## Ga₂AlP₂As in #8
revPBE+D3(BJ) results
computed smallest direct gap: 1.805 eV

## tetragonal YOCl
DFT-PBE results
computed smallest direct gap: 5.134 eV

## CdCl2-type CdBr2 in R-3m, sheet, 1 layer
DFT-HSE06 results
computed smallest direct gap: 4.524 eV
experiment: bulk CdBr2 (R-3m): optical gap = 4.96 eV (lowest exciton absorption band)

## AlBN2 in P3m1, (11-20) surface, 4.3 Å film
DFT-HSE06 results
computed smallest direct gap: 3.183 eV

## CdHgSSe in P3m1, (11-20) surface, 4.2 Å film
DFT-PBE results
computed smallest direct gap: 1.871 eV

## ZrSiO4 in I41/amd, (110) surface, 9.4 Å film
PBE0@PBE results
computed smallest direct gap: 7.058 eV

## Ruddlesden-Popper Ba₂PbO₄(001) surface, thickness t = 6.7 Å
HSE06@PBE results
computed smallest direct gap: 2.999 eV

## SnSi₃(11-20) surface in #160, film thickness: 8.1 Å, termination: H
HSEsol results
computed smallest direct gap: 1.716 eV